Formula & System & Functional & Electron affinity [eV] & experiment \\
\hline
orthorhombic GeS & 2D sheet, 1 ML & r2SCAN & 3.23 & GeS (Pnma): electron affinity = 4.11 eV (photoemission ionisation energy minus band gap) \\